Simulation summary

Q: What does hybrid DFT (HSE06) give for CsKEu$_2$I$_6$ in Amm2?
A: The theoretical minimum direct energy gap is 3.31 eV and the theoretical band-gap energy (incl. SOC) is 3.03 eV.

Task: estimate the DFT (r2SCAN) result for LaScB$_{12}$ in P4/mmm.
Answer: λ at the reflectance dip 660 nm and dip reflectivity R$_{dip}$ 14 %

Q: What does hybrid DFT (HSE06) give for KNaSnS$_3$ in Cmcm?
A: The theoretical minimum direct energy gap is 1.97 eV, the theoretical band-gap energy (incl. SOC) is 1.92 eV and the theoretical minimum direct band gap with spin-orbit coupling is 1.97 eV.

Task: estimate the DFT (r2SCAN) result for Yb4Bi3O12 in P1.
Answer: number of 6p electrons per bismuth atom in filled states 1.2, mean energy of the filled bismuth 6p states measured from the valence band edge -4.60 eV, number of 2p electrons per oxygen atom in filled states 4.9 and mean energy of the filled oxygen 2p states measured from the valence band edge -2.96 eV

Q: What does DFT (r2SCAN) give for Zr$_4$InAlN$_2$ in P$\bar{6}$m2?
A: The bulk modulus B$_0$ is 147 GPa.

Q: What does DFT (r2SCAN) give for Mg$_2$PtZn in Pmmn?
A: The avg. Bader vol. (Mg) is 5.7 Å^3, the avg. Bader vol. (Pt) is 33.8 Å^3 and the avg. Bader vol. (Zn) is 19.3 Å^3.

Q: What does DFT (r2SCAN) give for Zr$_4$InGaC$_2$ in P$\bar{6}$m2?
A: The CIELAB lightness L* is 75, the CIELAB a* (+ red, − green) is -1, the b* coordinate in CIELAB colour space is 2 and the C* is 3.

Q: What does DFT (r2SCAN) give for Ca$_3$ZnGa$_3$Ge$_2$ in P$\bar{6}$2m?
A: The ρ × λ (worst axis) is 27.3 ×10⁻¹⁶ Ω m².

Q: What does DFT (r2SCAN) give for MgAlCrS$_4$ in Imma?
A: The modulus of rigidity is 46.5 GPa, the modulus of elasticity in tension is 119 GPa, the Poisson's ratio is 0.28, the ρ$_{calc}$ is 2.96 g cm⁻³, the incompressibility K is 90.9 GPa and the universal anisotropy index (5G_V/G$_R$ + K$_V$/K$_R$ − 6) is 0.28.

Q: What does DFT (r2SCAN) give for La5Bi2O12 in C2/m?
A: The absorption cross section per unit volume of a small sphere in water from 400 to 700 nm is 2.3 μm²/μm³ and the absorption cross section per unit volume of a small sphere in water from 700 to 1350 nm is 0.49 μm²/μm³.

Q: What does DFT (r2SCAN) give for WMoMn4 in F-43m?
A: The average volume per atom is 13.5 Å³ per atom.

Task: estimate the r2SCAN+rVV10 result for C$_6$H$_8$AuCl$_5$N$_4$ in C2/c.
Answer: elastic modulus c$_{46}$ 4.0 GPa

Task: estimate the DFT (r2SCAN) result for TaCuZn in I4mm.
Answer: modulus of rigidity 74.5 GPa, modulus of elasticity in tension 194 GPa, Poisson's ratio 0.30, ρ$_{calc}$ 12 g cm⁻³, incompressibility K 164 GPa and universal anisotropy index (5G_V/G$_R$ + K$_V$/K$_R$ − 6) 0.93

Task: estimate the hybrid DFT (HSE06) result for CNTSe in C2.
Answer: theoretical band-gap energy 0.64 eV
Experimentally, Cu2NiSnSe4 (I-4) has a band gap of 1.1 eV (powder, diffuse reflectance).

Task: estimate the DFT (r2SCAN) result for Rb4BiPa3O12 in Im-3m.
Answer: number of 4p electrons per rubidium atom in filled states 5.9, mean energy of the filled rubidium 4p states measured from the valence band edge -8.60 eV, number of 6s electrons per bismuth atom in filled states 1.1, mean energy of the filled bismuth 6s states measured from the valence band edge -8.26 eV, number of 6p electrons per bismuth atom in filled states 1.1 and mean energy of the filled bismuth 6p states measured from the valence band edge -3.48 eV

Task: estimate the DFT (r2SCAN) result for Pt$_2$Cu$_5$Al in Pbam.
Answer: interband part of Im ε(ω) at a photon energy of 0.5 eV 86, interband part of Im ε(ω) at a photon energy of 0.75 eV 73, interband part of Im ε(ω) at a photon energy of 1 eV 46, interband part of Im ε(ω) at a photon energy of 1.25 eV 30, interband part of Im ε(ω) at a photon energy of 1.5 eV 23 and interband part of Im ε(ω) at a photon energy of 2 eV 15

Task: estimate the DFT (r2SCAN) result for Sr$_2$Pd$_2$In$_3$ in C2/m.
Answer: average volume per atom 25.2 Å³ per atom

Task: estimate the DFT (r2SCAN) result for MnPaPu$_2$O$_8$ in P$\bar{1}$.
Answer: electron effective mass m$_e$* (5° off the b-axis) 5.1 mₑ and effective mass m$_n$* for electrons 12° away from [10$\bar{1}$] 23 mₑ

Q: What does DFT (r2SCAN) give for Pd$_2$Pt$_6$Zn in P4$_2$/mnm?
A: The theoretical band-gap energy (incl. SOC) is 0.00 eV.

Q: What does DFT (r2SCAN) give for Ti2NbV2B6 in Cmmm?
A: The Ti 3d partial density of states at the Fermi level per eV per Ti atom is 0.42, the Nb 4d partial density of states at the Fermi level per eV per Nb atom is 0.24, the V 3d partial density of states at the Fermi level per eV per V atom is 0.65 and the B 2p partial density of states at the Fermi level per eV per B atom is 0.039.

Q: What does DFT (r2SCAN) give for Ti$_2$Nb$_5$Ru in Pbam?
A: The R(450 nm) is 56 %, the R(550 nm) is 60 %, the R(633 nm) is 60 % and the R(650 nm) is 61 %.

Task: estimate the DFT (r2SCAN) result for La2RhIn8 in P4/mmm.
Answer: nearest-neighbour Rh–In distance 2.78 angstrom, shortest In–In distance 2.93 angstrom and nearest-neighbour La–In distance 3.32 angstrom

Q: What does r2SCAN+rVV10 give for (NH$_4$)$_2$PuCl$_6$ in Fm$\bar{3}$m?
A: The unsigned quadrupole coupling constant (QCC) of H is 0.213 MHz, the highest H NQR frequency is 0.160 MHz, the principal EFG component V$_{zz}$ at the Cl site is 3.49 ×10²¹ V/m², the η$_Q$(Cl) is 0.23, the unsigned quadrupole coupling constant (QCC) of Cl is 6.89 MHz and the highest Cl NQR frequency is 3.48 MHz.

Q: What does r2SCAN+rVV10 give for Ca5Se4S in Immm?
A: The average net Bader charge per Ca atom is 1.50 e, the average net Bader charge per Se atom is -1.49 e and the average net Bader charge per S atom is -1.53 e.

Task: estimate the DFT (r2SCAN) result for Ti5Co4Ir in P4/mmm.
Answer: E$_{form}$ -0.52 eV per atom

Q: What does r2SCAN shifted to the HSE06 gap give for Cu2(OH)3Cl in P21/c?
A: The refractive index in the long-wavelength limit is 1.82, the clamped-ion dielectric permittivity ε(∞) is 3.32, the refractive index n (λ = 589 nm) is 1.87, the birefringence in the long-wavelength limit is 0.069, the Δn(589 nm) is 0.085 and the Abbe value is 24.
Measurements on Cu2(OH)3Cl (P21/c) find a refractive index of 1.848 (clinoatacamite, at 589 nm, greatest principal value). Measurements on Cu2(OH)3Cl (atacamite, Pnma) find a size of the birefringence of 0.05 (at 589 nm).

Q: What does DFT (r2SCAN) give for Sc$_4$O$_3$N in Pm$\bar{3}$m?
A: The average interband ε₂ between 800 and 2500 nm is 6.4.

Q: What does GW (G0W0 from HSE06) give for cubic indium arsenide in F$\bar{4}$3m?
A: The theoretical band-gap energy is 0.51 eV.
As measured, it has a band gap of 0.35 eV (zincblende, 300 K).

Q: What does DFT (r2SCAN) give for CsCF5 in Amm2?
A: The E$_{form}$ is -2.20 eV per atom.

Task: estimate the DFT (r2SCAN) result for MnPd5As in P4/mmm.
Answer: net magnetization 0.66 Bohr magnetons per atom

Q: What does DFT (r2SCAN) give for RbKHF in R3m?
A: The electron effective mass is 0.56 mₑ.

Q: What does DFT (r2SCAN) give for K(HF)$_2$(AsF$_6$) in C2/m?
A: The n-type DOS effective mass is 1.1 mₑ, the effective DOS N$_c$ (T = 300 K) is 2.8e+19 cm⁻³, the energy of the next conduction band above the lowest one is 2.78 eV, the hole effective mass m$_h$* is 7.4 mₑ, the valence-band density-of-states effective mass is 12 mₑ and the valence band effective density of states N$_v$ at 300 K is 1e+21 cm⁻³.